Computed values

r²SCAN predicts that CrN (chromium nitride) (space group P-6m2) (spin-paired calculation) has a mean atomic volume of 7.9 Å³ per atom. Experimentally, CrN (Fm-3m) has a volume of 8.92 Å³/atom (diffraction).
r²SCAN gives Y8C5 (space group C2/m) a volumetric mass density of 4.71 g/cm^3 and a cohesive energy per atom of 5.84 eV/atom.
HSE06 gives potassium radium barium oxide (K2Ra2BaO4) (space group Cm) a calculated minimum direct band gap of 2.15 eV and a calculated fundamental gap including spin–orbit effects of 1.99 eV.
r²SCAN predicts that the (1 1 0) face of Na2S2O7 (sodium pyrosulfate) (space group C2) has a surface energy of 0.25 J/m2.
r²SCAN gives the (2 1 1) face of Pd4Pt4Bi intermetallic (space group I4/mmm) an E_vac − EF of 4.82 eV.
r2SCAN+rVV10 gives the (0 1 0) face of beryllium zirconium telluride (BeZrTe) (space group Cmcm) an E_vac − EF of 4.16 eV.
r²SCAN gives sulvanite Cu3NbTe4 (space group P-43m) a mean atomic volume of 26.5 Å³ per atom.
r2SCAN+rVV10 gives nickel aluminum telluride (NiAl2Te4) (space group R-3m) a formation energy of -0.39 eV/atom.
r²SCAN predicts that Hf9GaGe4 (space group I4/mcm) has a volumetric mass density of 12.15 g/cm^3, an energy relative to competing phases of 48 meV per atom, a cohesive energy per atom of 6.05 eV/atom and a DOS at EF of 0.73 per eV per atom.
r2SCAN+rVV10 gives KBaCdPTe (space group Cmc21) a bulk modulus B of 25 GPa.
r²SCAN predicts that Cu18Co4Te15 (space group P4mm) has a volumetric mass density of 7.18 g/cm^3, a cohesive energy per atom of 3.30 eV/atom and a DOS at EF of 0.377 per eV per atom.
r2SCAN+rVV10 gives AcBiO2Te (space group Cmcm) a formation energy of -2.18 eV/atom.
a search for surface states (r2SCAN+rVV10) predicts that silver zinc aluminum telluride (AgZn2AlTe4) (space group I-42m) (remark: may differ on a face or cut of like energy) has a calculated total extent of surface states into the band gap of 0.00 eV, a calculated extension of filled surface states into the gap from the valence band edge of 0.00 eV and a calculated intrusion of empty surface bands into the bulk gap of 0.00 eV.
r²SCAN gives Pt7Ag8Sn intermetallic (space group R-3m) a calculated bandgap energy of 0.00 eV.
r²SCAN predicts that YHfAu5 intermetallic (space group P4/nmm) has an elastic shear modulus of 42 GPa and a Young modulus of 115 GPa.
r2SCAN+U predicts that KFeSi4O10 (space group P21212) has a bulk modulus B of 41 GPa.